Computed values

Task: estimate the DFT-r2SCAN result for monoclinic Mn2MgN2 (space group C2/m, No. 12).
Answer: net spin moment 0.00 Bohr magnetons per atom

Task: estimate the anisotropic Eliashberg theory in r2SCAN result for tetragonal Hf3Si2 (space group P4/mbm, No. 127).
Answer: anisotropic Migdal–Eliashberg critical temperature T_c calculated with r²SCAN 0.4 K

Task: estimate the PET-OMat, Reuss's bound at 300 K (on a structure that the potential relaxed and DFT didn't) result for tetragonal W4PrC4 (space group I4/m, No. 87).
Answer: Reuss-averaged bulk modulus B_R at 300 K (ML potential) 180 GPa

Task: estimate the r2SCAN+rVV10 result for tetragonal Bi4CuNi2La2 (space group P4mm, No. 99) (non-spin-polarized).
Answer: heat of formation -0.50 eV/atom

Q: What does DFT-r2SCAN give for cubic cesium lead fluoride (space group Pm-3m, No. 221)?
A: The net spin moment is 0.00 Bohr magnetons per atom.

Task: estimate the DFT-HSE06 result for tetragonal BiSrCs (space group P4/nmm, No. 129).
Answer: computed lowest direct bandgap 1.46 eV

Q: What does r2SCAN+rVV10 give for tetragonal K4SbTe7 (space group P-4m2, No. 115)?
A: The maximum on-site magnetic moment is 0.06 μ_B, the saturation magnetisation μ_0M_s is 0.00 T and the magnitude of the spin polarization at the Fermi level is 2 %.

Experiment gives HfN (Fm-3m) a plasma energy of 7.3 eV (film, 295 K, Drude-Lorentz fit to published optical spectra).
Q: What does r2SCAN, from the optical spectrum give for rock-salt HfN (space group Fm-3m)?
A: The ħω_p (Drude) is 9.33 eV.